Crystal & Space group & Case & Theory & Remark & Result & measured \\
\hline
FeSi2 & Fm-3m & +3.6% biaxial strain in the (001) plane & WC & - & density of states within about 0.2 eV of the Fermi level 0.857 states/eV per atom; mean Fermi velocity 4.075 10⁵ m/s; energy relative to the unstrained cell 14.21 meV/atom; mean in-plane stress, positive in tension 5.977 GPa & - \\
Ta2W2Cu & I4/mmm & - & LDA & - & density of states within about 0.4 eV of the Fermi level 0.668 states/eV per atom & - \\
K2CdZrO4 & I-4 & - & r²SCAN+D3(BJ)-ATM & - & electron effective mass 0.59 m_e & - \\
NbRuMo2 & Imm2 & - & r²SCAN+SOC & - & volume 15.7 Å³/atom & - \\
Ni3Sn & I4/mmm & - & r2SCAN & - & volume 12.6 Å³/atom & Ni3Sn (Fm-3m): volume 13.37 Å³/atom (diffraction) \\
MgTiZn & P4/nmm & - & MACE-MPA-0 (machine-learned potential) & doubtful: it relaxed to a cell whose proportions differ from the given one's by over 8% & volume 17.6 Å³/atom & - \\
NiAs-type scandium monotelluride & - & - & r²SCAN+SOC & - & formation energy -1.35 eV/atom & - \\
HfTiCu & P4/nmm & - & MACE-MPA-0 (machine-learned potential) & - & bulk modulus 114 GPa & - \\
CaZn4Se5 & I-4m2 & - & PET-OMAD-S (machine-learned potential) & - & formation energy -0.85 eV/atom & - \\
HgSe (mercuric selenide) & P42/mnm & - & r2SCAN & - & density 7.457 g/cm³; mean distance to the nearest neighbour 2.634 Å; lattice constant a 7.537 Å; lattice constant c 4.383 Å; mean distance from Se to its 4 nearest neighbours 2.685 Å & HgSe (cubic, F-43m): density 8.21 g/cm³ (298 K) \\
KMgBiBr6 & P312 & - & LAK & - & volume 34.7 Å³/atom & - \\
Sr2MnSnO6 & I4/m & - & HSE06 & - & largest spin moment on one atom 2.731 μB & - \\
Hf3Ti6CN2 & C2/m & - & HSE06 & - & formation energy -0.90 eV/atom & - \\
Ta6NiPt & Pm-3 & - & PBEsol & - & lowest optical phonon at the zone centre (negative if imaginary) 94.44 cm⁻¹ & - \\
ScIn2AlN4 & Cmmm & under 1.5 GPa & HSE06 & - & volume 11.2 Å³/atom & - \\
CH4 (methane) & C2/c & under 8 GPa & r²SCAN+rVV10 & - & lattice constant a 6.289 Å; lattice constant b 3.305 Å; lattice constant c 6.197 Å; density 0.953 g/cm³; mean distance to the nearest neighbour 1.081 Å & - \\
SnPb3Se2Te2 & R3m & - & r2SCAN & - & calculated band gap 0.57 eV & - \\
Zn2Cd3S3Se2 & R3m & - & MACE-MPA-0 (machine-learned potential) & without LO-TO splitting & highest zone-center phonon 295 cm-1 & - \\
Ag3Cu & I4/mmm & - & r2SCAN & without LO-TO splitting & highest zone-center phonon 181 cm-1 & - \\
BaSrSbCl & R3m & - & PBEsol & - & lowest optical phonon at the zone centre (negative if imaginary) 76.14 cm⁻¹ & - \\
Ag3Au2Zn & P4/mmm & on the lattice of Mg3Au2Zn & HSE06 & - & density of states within about 0.2 eV of the Fermi level 0.252 states/eV per atom & - \\
BaSr2MgTe4 & Cmmm & - & HSE06 & - & calculated smallest direct gap 2.352 eV & - \\
SO2 (sulfur(IV) oxide) & Aea2 & under 3 GPa & BEEF-vdW & - & calculated smallest direct gap 3.272 eV & - \\
Mg2AgGaTe4 & I-42m & - & r2SCAN & - & hole mass (harmonic mean over directions) 0.394 m_e & - \\